According to PET-OMat-S (machine-learned potential), MgRh5 (space group #155) has a lowest optical-branch frequency at the BZ center (negative for an imaginary mode) of 91.12 cm-1.
At the DFT (PBEsol) level, CaMgSe2 (space group R3m) shows a bulk modulus B0 of 57 GPa.
At the r2SCAN meta-GGA level, ordered Mg0.25Cd0.5Zn0.25Te (space group #25) shows a volume per atom of 33.1 Å³/atom.
According to PBEsol+D3, Sr2SiO4 (strontium orthosilicate) (space group #139) (at the lattice parameters of Ca2SiO4) has a computed band-gap energy of 4.07 eV.
At the HSE06+D3 level, TeS2 (tellurium disulfide) (space group #166) (-3% biaxial strain in (0001), no Poisson relaxation) (remark: without LO-TO splitting) shows a highest Γ-point phonon frequency of 333 cm-1.
According to r2SCAN meta-GGA, PtCu (space group #123) has a basal-plane resistivity due to electron-phonon scattering at 300 K of 5.832 μΩ cm, a phonon resistivity ρph parallel to c at T = 300 K of 6.271 μΩ cm, a total EPC strength λ of 0.284 and a conduction-electron mean free path at 300 K of 15.42 nm.
According to DFT-LDA, BaCuIn3 (space group #119) has a density of states N(E) averaged over approximately EF ± 0.2 eV of 0.422 states/eV per atom.
According to r2SCAN meta-GGA, BeO (beryllium oxide) (space group #216) (under an applied pressure of 2 GPa) has a volume per atom of 6.8 Å³/atom. Experiment gives BeO (P63mc) at ambient pressure a volume of 6.90 Å³/atom (diffraction).